Computed values

GaInPAs (P3m1), -1% [0001] uniaxial strain | GW (G0W0@PBE) | computed band gap 0.59 eV
NaKP₂O₆ (R3) | PBE | CBM effective mass 0.50 mₑ
anatase HfO₂ | HSE06 | computed band gap 6.06 eV [observed: HfO2 (phase not stated): band gap 5.6 eV (approximate, gate dielectric)]
Pt₃Ti₃Ge₂Si (I-4m2), ε_biax = +1.5% in the (001) plane | PBE | lattice parameter a 4.274 Å | c lattice constant 17.57 Å | calculated density 9.337 g/cc | mean nearest-neighbour distance 2.582 Å | smallest first-neighbour distance of titanium 2.561 Å | maximum distance from Ti to its first-shell neighbors 2.607 Å
In₈Te₃Se₃S₂ (Pm) | SevenNet-l3i5+D3(BJ) (machine-learned potential) | cell volume per atom 31.1 Å^3/atom
Ga₃PAs₂ (Cm), Cm ordered phase | PET-OMat-S (machine-learned potential) | ΔE_f -0.35 eV atom⁻¹
GaP | TPSS | Poisson's ratio (Hill) 0.228 | theoretical Vickers hardness (H_v, empirical model) 7.959 GPa | polycrystalline longitudinal sound velocity 6.071 km/s | isotropic aggregate V_S 3.604 km/s | Debye temperature Θ_D from the average sound velocity 433.4 K [observed: Poisson's ratio 0.31 (single crystal), Knoop hardness 964 kgf/mm² (zincblende), longitudinal speed of sound 6.33 km/s, transverse speed of sound 3.75 km/s, Debye temperature 450 K (zincblende)]
MoSSe, atomically thin sheet | LDA (remark: doubtful) | VBM depth below vacuum 6.23 eV
FeCr3C4 (Pmmm) | PBE | ΔE_f 0.19 eV atom⁻¹
Si2CGe (P3m1) | r2SCAN | cell volume per atom 15.2 Å^3/atom
Ta₂ZrSi₆ (C222) | r2SCAN | computed band gap 0.00 eV
WNb₂TaC₄ (Pmm2), ε_biax = +4.5% in the (001) plane | PBEsol | maximum distance from C to its first-shell neighbors 2.315 Å | out-of-plane strain normal to (001) -2.896 %
SnCsBrCl₂ perovskite (P4/mmm) | GW (G0W0@LDA) | computed band gap 1.19 eV [observed: SnCsBrCl2 (alloy, Pm-3m): band gap 2.42 eV (diffuse reflectance)]
HfTiSe4 (P21/m) | PBEsol (remark: doubtful: the gap is so narrow that the bands may be inverted) | CBM effective mass 0.36 mₑ
InScO₃ (R3c), -4.5% equibiaxial strain in (0001), other strain components zero | PBE (remark: without LO-TO splitting) | maximum zone-center phonon frequency (no LO-TO splitting) 702 cm⁻¹
Al₈Cu₃Ir (C222), ε_biax = +1% in the (001) plane | r2SCAN | maximum distance from Ir to its first-shell neighbors 2.582 Å | out-of-plane strain normal to (001) -0.996 %
pyrochlore In₂Ge₂O₇, +2.4% [111] uniaxial strain | HSE06@PBE | computed smallest direct gap 2.678 eV [observed: unstrained In2Ge2O7 (C2/m): band gap 4.43 eV]
Ge₂As₂O₅ (P-3m1), keeping the Ge₂Sb₂O₅ lattice | rev-vdW-DF2 | mean nearest-neighbour distance 2.257 Å | avg. NN distance at the As site (3 neighbors) 2.122 Å
Ni₂CoSi₆ (Immm) | SevenNet-0 (machine-learned potential) | cell volume per atom 13.2 Å^3/atom
NaNbO3 (R3m) | PBEsol (remark: without LO-TO splitting) | maximum zone-center phonon frequency (no LO-TO splitting) 617 cm⁻¹
Nb₃HfN₄ (Pm-3m) | r²SCAN+SOC | computed band gap 0.00 eV
ZrSi (Cmmm), initial space group Cmmm | PBEsol | lattice parameter a 3.888 Å | b 4.685 Å | c lattice constant 3.845 Å | calculated density 5.658 g/cc | mean nearest-neighbour distance 2.734 Å | smallest separation between any zirconium atom and another atom 2.734 Å [observed: ZrSi (Pnma): density 5.6 g/cm³]
TiZrSr₂O₆ (I4/m) | PBE | computed smallest direct gap 2.788 eV
InLiO₂ (P4/mmm), initial symmetry P4/mmm | HSEsol (remark: doubtful: the gap is so narrow that the bands may be crossed or inverted) | computed smallest direct gap 0.492 eV
Ni₈CoFe₂Mn (C2/m) | PBE | ΔE_f -0.09 eV atom⁻¹
Ni₃CoSi₈ (Cmmm), -1% [001] uniaxial strain | PBE | cell volume per atom 13.1 Å^3/atom
ferroelectric TaLiO₃ (R3c) | PBEsol | lattice parameter a 5.144 Å | c lattice constant 13.78 Å | calculated density 7.442 g/cc | mean nearest-neighbour distance 1.945 Å | smallest first-neighbour distance of oxygen 1.922 Å | maximum distance from O to its first-shell neighbors 2.285 Å [observed: a = 5.153, c = 13.767 Å (powder XRD), density 7.45 g/cm³ (3m, single crystal)]
TiYO₃ (R3c) | LDA | ΔE_f -3.56 eV atom⁻¹
GaAlSb2 (Pmc21) | PBEsol | orientationally averaged effective hole mass (harmonic average) 0.116 mₑ
ZrSi₅N₈ (F-43m) | WC | computed smallest direct gap 3.422 eV
Nb₂TaC₃ (P-3m1) | PBE (remark: doubtful: it includes the strain energy of another functional's geometry) | ΔE_f -0.63 eV atom⁻¹
AlP₂N₃ (C2/m) | rev-vdW-DF2 | smallest first-neighbour distance of nitrogen 1.659 Å | maximum distance from N to its first-shell neighbors 1.889 Å